Relaxed structures from a DFT study of Si (Fd-3m) with Zn on 1.56% of the Si sites (7.7×10²⁰ cm⁻³); periodic array of neutral dopants, at the undoped r2SCAN lattice

They can include metastable forms, forms that only their symmetry keeps from distorting, and reference structures, such as a clean host or a free molecule. Many lattices were held, and may come from another functional.

A doped cell (63 Si and 1 Zn atoms), relaxed in r2SCAN on the undoped crystal's lattice:
64
Lattice="10.8887 0 0 0 10.8887 0 0 0 10.8887" pbc="T T T"
Si 0.682 0.689 0.679
Si 6.124 0.672 0.679
Si 3.394 3.401 0.679
Si 8.847 3.4 0.678
Si 0.683 6.125 0.678
Si 6.122 6.125 0.678
Si 3.412 8.848 0.679
Si 8.847 8.85 0.678
Si 4.761 2.039 2.037
Si 10.204 2.042 2.045
Si 2.042 4.768 2.045
Si 7.485 4.763 2.041
Si 4.764 7.482 2.045
Si 10.209 7.487 2.041
Si 2.044 10.211 2.037
Si 7.49 10.208 2.045
Si 3.403 0.681 3.403
Si 8.847 0.681 3.403
Si 0.683 3.4 3.403
Si 6.122 3.4 3.402
Si 3.403 6.125 3.403
Si 8.847 6.125 3.403
Si 0.683 8.85 3.402
Si 6.122 8.85 3.403
Si 2.044 2.039 4.769
Si 7.49 2.042 4.76
Si 4.764 4.768 4.76
Si 10.209 4.763 4.765
Si 2.042 7.482 4.76
Si 7.485 7.487 4.765
Si 4.761 10.211 4.769
Si 10.204 10.208 4.76
Si 0.682 0.672 6.126
Si 6.124 0.689 6.126
Si 3.412 3.401 6.126
Si 8.847 3.4 6.127
Si 0.683 6.125 6.127
Si 6.122 6.125 6.127
Si 3.394 8.848 6.126
Si 8.847 8.85 6.127
Si 10.213 2.039 7.488
Si 4.774 2.052 7.476
Si 2.044 4.759 7.488
Si 7.49 4.768 7.486
Si 4.761 7.491 7.488
Si 10.204 7.482 7.486
Si 2.032 10.198 7.476
Si 7.481 10.211 7.488
Zn 3.403 0.681 8.847
Si 8.847 0.681 8.847
Si 6.124 3.401 8.838
Si 3.403 6.125 8.847
Si 8.847 6.125 8.847
Si 0.682 8.848 8.838
Si 0.682 3.401 8.856
Si 6.124 8.848 8.856
Si 7.481 2.039 10.206
Si 2.032 2.052 10.218
Si 4.761 4.759 10.206
Si 10.204 4.768 10.208
Si 2.044 7.491 10.206
Si 7.49 7.482 10.208
Si 4.774 10.198 10.218
Si 10.213 10.211 10.206
